Calculated properties

[PBEsol+SOC] InFe6Si in R-3m, in the ferromagnetic phase: calculated energy band gap = 0.00 eV
[DD-r2SCANH] ilmenite-type magnesium metagermanate in R-3, -0.5% axial strain in the [0001] direction: calculated energy band gap = 7.56 eV [measured: unstrained MgGeO3 (Pbca): optical gap = 5.68 eV (polycrystal, 295 K, diffuse reflectance)]
[HISS] C22H8S6 in P-1, under an applied pressure of 0.5 GPa: calculated energy band gap = 1.38 eV
[HSE] InRu4Nb3 in R-3m, +1.5% (0001) biaxial strain, out-of-plane dimension fixed: calculated energy band gap = 0.00 eV
[mBJ] Zn4Mg3S5Se2 in R3m: calculated energy band gap = 3.42 eV
[r²SCAN] FeSr2BaO5 in Immm, ferromagnetic (001) planes stacked antiferromagnetically: calculated energy band gap = 0.00 eV
[HSE] PbBa4SeI2 in P2/m: calculated energy band gap = 0.15 eV
[HSE] Bi2Mn2Ca in P-3m1 (remark: not the ground state): calculated energy band gap = 0.00 eV
[HSEsol] AlLuZnSe4 in I-4, under an applied pressure of 4 GPa: calculated energy band gap = 2.50 eV
[PBEsol+DMFT] Mn2C in P63/mmc, on the lattice of Mn2N: calculated energy band gap = 0.00 eV
[r²SCAN] A7 phosphorus in R-3m: calculated energy band gap = 0.00 eV [measured: P (A17, Cmce): band gap = 0.3 eV]
[GGA-PBEsol] Hf2Co3NiSi4 in C222: calculated energy band gap = 0.00 eV
[r²SCAN] RhCr in Pm-3m: calculated energy band gap = 0.00 eV
[PBEsol+DMFT] VPd5Te in P4/mmm, -0.75% uniaxial strain along [001]: calculated energy band gap = 0.00 eV
[MS1] SnGa4Sb2Te in Fmm2, +1.6% (001) biaxial strain: calculated energy band gap = 0.00 eV
[GGA-PBEsol] Mn2AgSbTe4 in I-42m, with the lattice vectors of AgCu2SbTe4: calculated energy band gap = 0.00 eV
[HLE17] Ti2RuO6 in P312, with the lattice vectors of TaTi2O6: calculated energy band gap = 0.00 eV
[r²SCAN] Hf5Cd4Al in P4/mmm: calculated energy band gap = 0.00 eV
[LAK] ordered CdSe0.5Te0.5 in P4/nmm: calculated energy band gap = 0.00 eV
[r2SCANh] V2MnO2F8 in C2/m, under an applied pressure of 1 GPa: calculated energy band gap = 1.60 eV
[TASK] AlPt2 in Pmma, +3% (001) biaxial strain, out-of-plane dimension fixed: calculated energy band gap = 0.00 eV
[AM05] Pd2B in Pnnm, uniaxial strain ∥ [010]: -2.4%, transverse dimensions constant: calculated energy band gap = 0.00 eV
[LDA (VWN)] Sn3CdS4 in P-43m: calculated energy band gap = 0.00 eV
[HSE] stannite copper zinc silicon sulfide in I-42m, +1.6% (110) biaxial strain (remark: doubtful: the cell isn't fully relaxed): calculated energy band gap = 2.44 eV [measured: unstrained Cu2ZnSiS4 (orthorhombic, wurtzite-derived, Pmn21): band gap = 3.04 eV]
[GGA-PBEsol] NbZrSr2O6 in Fm-3m: calculated energy band gap = 0.00 eV
[SCAN] TaNb2Co8Al in R3m, +1% uniaxial strain along [0001]: calculated energy band gap = 0.00 eV
[GGA-PBEsol] CdBaS2O8 in R-3: calculated energy band gap = 4.54 eV
[mBEEF] NiFe in Pmma: calculated energy band gap = 0.00 eV
[vdW-DF2] OsF2I2 in Cmmm: calculated energy band gap = 0.23 eV
[GGA-PBEsol] Zn2Cu4SiGeS4Te4 in Amm2: calculated energy band gap = 0.00 eV
[r2SCAN+D3(BJ)] C5H7N11O6 in P-1: calculated energy band gap = 1.90 eV
[HSE] Al3Cu8CoTi4 in P4/mmm, +0.8% (001) biaxial strain: calculated energy band gap = 0.00 eV